Calculated properties

GW (G0W0 from r²SCAN) run on ordered CdSe0.2S0.8 (R3m) finished: calculated direct gap Eg^dir = 1.99 eV, Z(VBM) = 0.77, CBM quasiparticle weight Z = 0.81, calculated Eg^SOC = 1.89 eV, calculated direct band gap with SOC = 1.89 eV
hybrid DFT (HSE06) run on Ca2CoF6 (P2_1/c) finished: calculated direct gap Eg^dir = 5.06 eV
hybrid DFT (HSE06) run on Na2SnBr6 (P-31m) finished: calculated direct gap Eg^dir = 2.95 eV, calculated Eg^SOC = 2.84 eV, calculated direct band gap with SOC = 2.84 eV
GW (G0W0 from r²SCAN) run on trigonal lithium hexafluorozirconate finished: calculated direct gap Eg^dir = 11.69 eV, Z(VBM) = 0.80, CBM quasiparticle weight Z = 0.85, calculated Eg^SOC = 11.57 eV, calculated direct band gap with SOC = 11.68 eV
hybrid DFT (HSE06) run on Zn2PCl (I-42d) finished: calculated direct gap Eg^dir = 3.08 eV, calculated Eg^SOC = 2.95 eV
hybrid DFT (HSE06) run on CsRb2EuF6 (C2/m) finished: calculated direct gap Eg^dir = 5.23 eV
hybrid DFT (HSE06) run on lithium ammonium sulfate (NH4LiSO4) (Pna2_1) finished: calculated direct gap Eg^dir = 7.17 eV, calculated Eg^SOC = 7.17 eV
hybrid DFT (HSE06) run on Rb3CePr2S6 (C2/m) (remark: 4f levels left out) finished: calculated direct gap Eg^dir = 2.89 eV
DFT (r2SCAN) run on K3BeH5 (I4/mcm) finished: calculated direct gap Eg^dir = 4.37 eV
hybrid DFT (HSE06) run on Ra2CoReO6 (Fm-3m) finished: calculated direct gap Eg^dir = 1.25 eV
hybrid DFT (HSE06) run on reidite (zirconium silicate) (I4_1/a) finished: calculated direct gap Eg^dir = 6.09 eV, calculated Eg^SOC = 5.97 eV; vs experiment: ZrSiO4 (I41/amd): band gap = 7.1 eV (estimate from synchrotron-excited luminescence spectra)
hybrid DFT (HSE06) run on YB5O9 (P21/c) finished: calculated direct gap Eg^dir = 7.44 eV, calculated Eg^SOC = 7.40 eV
hybrid DFT (HSE06) run on Ca4BiI5 (C2/m) finished: calculated direct gap Eg^dir = 2.01 eV, calculated Eg^SOC = 1.68 eV, calculated direct band gap with SOC = 1.76 eV
GW (G0W0 from r²SCAN) run on Ga2TeSe2 (I4_1md) finished: calculated direct gap Eg^dir = 3.12 eV, Z(VBM) = 0.77, CBM quasiparticle weight Z = 0.80, calculated Eg^SOC = 2.82 eV, calculated direct band gap with SOC = 2.92 eV
hybrid DFT (HSE06) run on Fr3TcO4 (Pmn2_1) finished: calculated direct gap Eg^dir = 1.52 eV
hybrid DFT (HSE06) run on KTbS2 (R-3m) (remark: 4f levels left out) finished: calculated direct gap Eg^dir = 3.92 eV
hybrid DFT (HSE06) run on K2CaPaSe4 (P2/m) finished: calculated direct gap Eg^dir = 2.22 eV
hybrid DFT (HSE06) run on C11H20AuClN2 (C2/c) finished: calculated direct gap Eg^dir = 5.37 eV, calculated Eg^SOC = 5.18 eV, calculated direct band gap with SOC = 5.25 eV
hybrid DFT (HSE06) run on C8H3ClO3 (P-1) finished: calculated direct gap Eg^dir = 3.63 eV, calculated Eg^SOC = 3.63 eV
hybrid DFT (HSE06) run on Li2Ba2USe5 (C2/m) finished: calculated direct gap Eg^dir = 2.37 eV
hybrid DFT (HSE06) run on NaAg(NO3)2 (C2/c) finished: calculated direct gap Eg^dir = 4.01 eV, calculated Eg^SOC = 3.97 eV
hybrid DFT (HSE06) run on AgSc5S8 (F-43m) finished: calculated direct gap Eg^dir = 2.41 eV, calculated Eg^SOC = 2.40 eV
r²SCAN+U+rVV10 run on CuFeCl5 (P-1) finished: calculated direct gap Eg^dir = 0.91 eV
hybrid DFT (HSE06) run on Rb2HoTmS4 (P2/m) (remark: 4f levels left out) finished: calculated direct gap Eg^dir = 3.22 eV
hybrid DFT (HSE06) run on cubic perovskite barium zirconate finished: calculated direct gap Eg^dir = 4.97 eV, calculated Eg^SOC = 4.66 eV; vs experiment: smallest direct gap = 4.86 eV (cubic perovskite, UV-visible transmittance), band gap = 5.0 eV (perovskite, powder, optical spectroscopy)
r²SCAN+rVV10 run on CuAl5Te8 (P-42m) finished: calculated direct gap Eg^dir = 1.29 eV, calculated Eg^SOC = 1.14 eV
GW (G0W0 from r²SCAN) run on Ag2BeSiTe4 (I-4) finished: calculated direct gap Eg^dir = 2.03 eV, Z(VBM) = 0.78, CBM quasiparticle weight Z = 0.78, calculated Eg^SOC = 1.75 eV, calculated direct band gap with SOC = 1.87 eV
r²SCAN+rVV10 run on NaCmPo2 (R-3m) finished: calculated direct gap Eg^dir = 1.40 eV
hybrid DFT (HSE06) run on CaPbSe2 (P4/mmm) finished: calculated direct gap Eg^dir = 1.02 eV, calculated Eg^SOC = 0.23 eV, calculated direct band gap with SOC = 0.23 eV
hybrid DFT (HSE06) run on SrO3 (Aea2) finished: calculated direct gap Eg^dir = 4.48 eV, calculated Eg^SOC = 4.48 eV
hybrid DFT (HSE06) run on Mn3Sn(PO4)4 (Pm) finished: calculated direct gap Eg^dir = 1.47 eV, calculated Eg^SOC = 1.10 eV
r²SCAN+U run on Na2BaPuCl8 (P2/m) finished: calculated direct gap Eg^dir = 0.73 eV, calculated Eg^SOC = 0.91 eV